Calculated properties

Crystal & Space group & Functional & Mean atomic volume [Å^3/atom] & measured \\
\hline
Cs3SbS4 & P-421c & DFT (r2SCAN) & 38.2 & Cs3SbS4 (Pnma): volume = 36.21 Å³/atom (298 K, diffraction) \\
Hf2UB6 & P6/mmm & DFT-PBE & 10.4 & - \\
wurtzite AlAs & - & r2SCAN+rVV10 & 22.7 & AlAs (F-43m): volume = 22.67 Å³/atom (diffraction) \\
HPO2F2 & Cmc21 & rev-vdW-DF2 & 17.8 & - \\
Ru9Lu3Ge2B4 & P6/mmm & DFT (r2SCAN) & 14.1 & - \\
Hg2Cs3Cl7 & Pmm2 & hybrid DFT (HSE06) & 33.6 & - \\
Be2SeS & P-4m2 & DFT (r2SCAN) & 15.8 & - \\
Rb4PtGe4 & I-4 & DFT-PBE & 40.1 & - \\